Computed values

orthorhombic C2H6Cl5TaTe (space group Cmc2_1, orthorhombic) by RS-DDH => theoretical direct band gap 3.779 eV
orthorhombic Ag3Cu3Pt (space group Cmcm, orthorhombic), -0.5% biaxial strain in the (100) plane by PET-OMat-S (machine-learned potential) => strain energy 0.300 meV/atom, mean biaxial stress (tension positive) -0.661 GPa
W4GeC2As (space group P-6m2) by PBEsol => E_f 0.10 eV atom⁻¹
cubic CaTiF6 (space group Fm-3m, cubic), -1% biaxial strain in the (001) plane by HSE06 (remark: doubtful) => harmonic average of the effective mass of holes over crystal directions 4.566 mₑ
NbS3-I (space group P-1, triclinic), -1.6% biaxial strain in the (001) plane by HSE06+D3 => lattice parameter a 4.869 Å, b 6.581 Å, length of lattice vector c 9.360 Å, ρ 4.216 g/cm3, mean distance to the closest neighbouring atom 2.229 Å, shortest S–neighbor distance in the first coordination shell 1.989 Å [observed: NbS3 (P-1): a = 4.963, b = 6.73, c = 9.144 Å (single crystal, single-crystal X-ray diffraction, on the paper's own axes); unstrained NbS3 (distorted ZrSe3 type, P-1): density = 4.143 g/cm³]
triclinic C4H6N2O4 (space group P-1, triclinic), at 1 GPa by r2SCAN+D3(BJ) (remark: doubtful) => harmonic average of the effective mass of holes over crystal directions 3.188 mₑ
tetragonal CoAg8 (space group I4/mmm, tetragonal) by PBEsol => volume per atom 16.1 A^3/atom
Hf2Ge (space group I4/mcm), +1.5% uniaxial strain along [001], other dimensions held by r2SCAN+SOC (remark: doubtful) => density of states within about 0.2 eV of the Fermi energy 0.365 states/eV per atom
CsBr3 (space group R-3m) by HSE06 => volume per atom 60.0 A^3/atom
orthorhombic Hf2FeIr3 (space group Cmmm, orthorhombic) by PET-OMat-S (machine-learned potential) => volume per atom 16.0 A^3/atom
MgSiO3 post-perovskite (space group Cmcm, orthorhombic), at 3 GPa by TASK => median ħω of optical transitions 16.62 eV
cubic MgCr5Se8 (space group F-43m, cubic) by r2SCAN => density of states within about 0.4 eV of the Fermi energy 0.275 states/eV per atom, spin polarization near EF 99.87 %, largest atomic spin magnetic moment 3.751 Bohr magnetons
orthorhombic BaPb2Te2Se (space group Immm, orthorhombic), on the lattice of SrPb2Te2Se by PBEsol => bulk modulus 52 GPa
trigonal AlGaN2 (space group P3m1, trigonal), P3m1 order with 50% unlike pairs by r2SCAN0 (remark: doubtful: it includes the strain energy of another functional's geometry) => energy measured from that of the P3m1 ordering with an unlike-pair fraction of 25% 0.579 meV/atom
tetragonal K2HgSiTe4 (space group I-42m, tetragonal) by PBEsol (remark: doubtful) => static dielectric constant ε0 12.8
monoclinic TlZnI3 (space group C2/m, monoclinic) by r2SCAN+rVV10 => mean distance between the thallium site and the 3 closest atoms 3.470 Å
hexagonal Co2Al (space group P6_3/mmc, hexagonal) by EAM (force field) (remark: without LO-TO splitting) => highest Γ-point phonon frequency 345 cm^-1
Hg3CdS4 (space group P-43m) by AM05 (remark: doubtful: the gap is so narrow that the bands may be crossed or inverted) => theoretical direct band gap 0.036 eV
NaMnAsO4 (space group I-4), spins parallel by PBEsol+SOC => magnetization M 0.71 μ_B/atom
cubic TlTaO3 (space group Fd-3m, cubic) by LAK => volume per atom 15.6 A^3/atom
orthorhombic Mg2Cd3AuCu2 (space group C222, orthorhombic) by vdW-DF-C09 => E_f -0.10 eV atom⁻¹
PtV2S6 (space group C2/m), at 3 GPa by HSE06+D3(BJ) => theoretical energy gap 0.00 eV
monoclinic BaSrPb2Se4 (space group P2/m, monoclinic) by RS-DDH => theoretical energy gap 2.12 eV
Li2ZnSiS4 (space group I-4) by PET-MAD-S 1.6 (machine-learned potential) => Hill shear modulus 22.70 GPa, Young's modulus (Voigt–Reuss–Hill average) 58.65 GPa, stiffness matrix element C11 66.84 GPa, stiffness matrix element C12 30.85 GPa, stiffness matrix element C13 40.59 GPa, stiffness matrix element C33 65.51 GPa